Ni<sub>5</sub>AuSn<sub>2</sub> (Amm2) / HISS / density of states within about 0.2 eV of the Fermi level 0.380 states/eV per atom
LaSbO<sub>4</sub> (C2/c) / TM (remark: doubtful) / hole mass (harmonic mean over directions) 1.878 m_e
CsCl-type CoSi (Pm-3m), -2.25% biaxial strain in the (001) plane / rSCAN / density of states within about 0.2 eV of the Fermi level 0.443 states/eV per atom / mean Fermi velocity 3.488 10⁵ m/s / spin polarisation near the Fermi level -52.81 % / largest spin moment on one atom 0.837 μB
Ti<sub>4</sub>InC<sub>2</sub>As (P-6m2) / PET-OMAD-S (machine-learned potential) / lowest optical phonon at the zone centre (negative if imaginary) 75.89 cm⁻¹
CaPdAs<sub>2</sub>O<sub>6</sub> (R3) / MACE-MPA-0 (machine-learned potential) / elastic constant C44 16.32 GPa / Poisson's ratio (Hill average) 0.348 / longitudinal speed of sound in a polycrystal 4.745 km/s / transverse speed of sound in a polycrystal 2.289 km/s / elastic Debye temperature 305.4 K
Ca<sub>2</sub>BiCl (R-3m) / r2SCAN meta-GGA / electron effective mass 0.26 electron masses
ScZnGa<sub>5</sub> (P4/mmm) / HISS / calculated band gap 0.00 eV
Rb<sub>2</sub>Cs<sub>2</sub>HgP<sub>2</sub> (R-3m) / HLE17 / electron effective mass 0.37 electron masses
PtCo<sub>3</sub>Al<sub>4</sub> (P4/mmm) / r2SCAN meta-GGA / formation energy -0.64 eV per atom
AuAgZn<sub>2</sub> (Fm-3m) / optB88-vdW / formation energy -0.16 eV per atom
K4H2O2BrCl (Pm) / r2SCAN meta-GGA / calculated band gap 4.35 eV
Zr<sub>4</sub>BiAs<sub>3</sub>Se<sub>4</sub> (Cm) / r2SCAN meta-GGA / density of states within about 0.4 eV of the Fermi level 0.203 states/eV per atom / highest zone-centre vibration of the computed cell 250.9 cm⁻¹ / energy of mixing from ZrAsSe and ZrBiSe in the Immm structure 8.317 meV/atom
NbS (P-6m2), -1% biaxial strain parallel to (10-10) / WC+SOC / density of states within about 0.2 eV of the Fermi level 0.620 states/eV per atom / mean Fermi velocity 5.608 10⁵ m/s
CsTlBa2Br6 (R3) / r2SCAN meta-GGA (remark: without LO-TO splitting) / highest zone-center phonon 135 cm⁻¹
4H-Ag (P6<sub>3</sub>/mmc), uniaxial strain ε = -1.2% along [11-20] / EAM (force field) / energy relative to the unstrained cell 0.842 meV/atom / uniaxial stress, positive in tension -1.349 GPa
RbScGeBr<sub>2</sub>Cl<sub>4</sub> (C2) / vdW-DF-cx / formation energy -1.90 eV per atom
1T-PdSe<sub>2</sub>, uniaxial strain ε = +2% along [0001] / OFR2 / volume 19.9 Å³ per atom; vs observed: unstrained PdSe2 (Pbca): volume 21.20 Å³/atom (diffraction)
Nb<sub>3</sub>W<sub>5</sub> (P4/mmm) / HSE06 hybrid DFT / calculated band gap 0.00 eV
VTlF<sub>3</sub> (Pm-3m) / GGA-PBEsol / magnetic moment 0.00 μB per atom
Cd<sub>2</sub>Mg<sub>2</sub>SeTe<sub>3</sub> (P3m1) / r2SCAN meta-GGA (remark: without LO-TO splitting) / highest zone-center phonon 274 cm⁻¹
TaTi<sub>2</sub>Mo<sub>5</sub> (I4/mmm) / r2SCAN meta-GGA / formation energy -0.10 eV per atom
CuAl<sub>5</sub> (P-3m1) / r2SCAN meta-GGA / density of states within about 0.2 eV of the Fermi level 0.388 states/eV per atom / Drude plasma energy (mean over directions) 9.065 eV / Drude plasma energy (in the basal plane) 9.654 eV / Drude plasma energy (along c) 7.751 eV / resistivity times mean free path, ρλ (mean over directions) 6.993 10⁻¹⁶ Ω m² / resistivity times mean free path, ρλ (in the basal plane) 6.289 10⁻¹⁶ Ω m²
Hf<sub>4</sub>NiAl (I422) / GGA-PBEsol / volume 18.4 Å³ per atom
Cs<sub>2</sub>AgBiCl<sub>6</sub> double perovskite (Fm-3m), -2.4% biaxial strain parallel to (001) / MACE-MPA-0 (machine-learned potential) / energy relative to the unstrained cell 4.408 meV/atom / mean in-plane stress, positive in tension -1.003 GPa
In<sub>3</sub>Ga<sub>2</sub>P<sub>4</sub>As (Imm2), (001)-plane biaxial strain: -1.5%, cell clamped out of plane / HSE06 hybrid DFT / calculated band gap 1.51 eV
InGa<sub>2</sub>AlSb<sub>2</sub>As<sub>2</sub> (Cm), uniaxial strain ε = -3% along [001] / r2SCAN meta-GGA / lowest optical phonon at the zone centre (negative if imaginary) 48.68 cm⁻¹
CdZnSi<sub>2</sub>As<sub>4</sub> (I-4), +1% biaxial strain parallel to (100) / PBE0 / calculated smallest direct gap 2.253 eV / energy relative to the unstrained cell 1.602 meV/atom / mean in-plane stress, positive in tension 1.116 GPa
ordered Sc<sub>0.5</sub>Ga<sub>0.5</sub>N (R-3m), P = 7.5 GPa / M05-2X / calculated smallest direct gap 7.401 eV
LiScAlBiO<sub>6</sub> (R3), uniaxial strain ε = -3% along [1-100] / HSE06 hybrid DFT / calculated band gap 2.81 eV
Te (P3<sub>1</sub>21), P = 1 GPa / r2SCAN meta-GGA / bulk modulus 25 GPa; vs observed: Te (P3121) at ambient pressure: bulk modulus 23 GPa (298 K)
La<sub>3</sub>YO (Pm-3m), P = 1.5 GPa / r2SCAN+SOC / density of states within about 0.2 eV of the Fermi level 0.771 states/eV per atom
Sn<sub>4</sub>S<sub>6</sub>TeSe (P1) / HSE06+D3(BJ) (remark: doubtful) / hole mass (harmonic mean over directions) 0.690 m_e